Calculated properties

1. Ga2S2Te (space group I41md), -0.5% uniaxial strain along [100]: SevenNet-l3i5 (machine-learned potential) mean atomic volume 27.1 A^3/atom
2. hexagonal BiIn2Ni3 (space group P6/mmm), +1.5% biaxial strain in the (0001) plane: r²SCAN lattice strain perpendicular to the (0001) planes -1.058 %
3. Al2PSb (space group P3m1), on the lattice of Ga2PSb: HSE12s theoretical minimum direct energy gap 0.893 eV
4. C4H7I2NS2 (space group Cc), +1.6% uniaxial strain along [010]: r²SCAN mean atomic volume 16.0 A^3/atom; vs lab value: unstrained C4H7I2NS2 (Cc): volume 15.58 Å³/atom (293 K, diffraction)
5. orthorhombic AgScSrTe3 (space group Cmcm): HSE06 theoretical minimum direct energy gap 1.256 eV
6. In2SnGeTe4 (space group P2/m): HSE06 near-Fermi-level density of states (DOS, window half-width ≈ 0.2 eV) 0.352 states/eV per atom
7. trigonal CaO6SeZr (space group P312), +1.6% biaxial strain in the (11-20) plane: HSE06 theoretical VBM–CBM gap 3.89 eV
8. orthorhombic Co10Pd5Rh (space group C222): PET-OMat-S (machine-learned potential) mean atomic volume 12.6 A^3/atom
9. orthorhombic NbPd2 (space group Immm), -1.2% biaxial strain in the (001) plane: r2SCAN+SOC mean atomic volume 15.4 A^3/atom
10. cubic MgNi7 (space group Fm-3m): MACE-MPA-0 (machine-learned potential) heat of formation -0.02 eV atom⁻¹
11. monoclinic Cd3Se3TeZn (space group Pm): Stillinger-Weber (force field) G_Hill 29.12 GPa, polycrystalline Young's modulus (Hill) 74.19 GPa, VRH Poisson's ratio 0.274, longitudinal acoustic velocity (polycrystalline average) 4.048 km s⁻¹, transverse elastic wave velocity in the polycrystal 2.258 km s⁻¹, Debye characteristic temperature from elastic data 246.8 K
12. monoclinic C2H6Se6 (space group P2_1/c): rVV10 electron band mass 1.32 m₀